ScZr2In3 intermetallic in #65 by MACE-MPA-0 (machine-learned potential) -> volume per atom 22 Å³/atom
A15 IrTi3, +1% uniaxial strain along [001] by HSEsol -> volume per atom 15 Å³/atom [experimental value: unstrained IrTi3 (Pm-3n): volume 15.64 Å³/atom (diffraction)]
cesium yttrium oxide CsYO2 in #194, at 10 GPa by PBEsol -> volume per atom 16 Å³/atom
In4P4SeZn in #160, +2.4% biaxial strain in the (0001) plane by r2SCAN -> volume per atom 26 Å³/atom
Cd5HgS3TeSe2 in Cm by HSE06 -> volume per atom 28 Å³/atom
Ta8In intermetallic in #139 by HISS -> volume per atom 18 Å³/atom
C3GeHf5Ta in #156 by r2SCAN -> volume per atom 16 Å³/atom
C3H9Br2IS in C2/c, at 4 GPa by PET-MAD-S 1.6 (machine-learned potential) -> volume per atom 12 Å³/atom [experimental value: C3H9Br2IS (C2/c) at ambient pressure: volume 15.46 Å³/atom (293 K, diffraction)]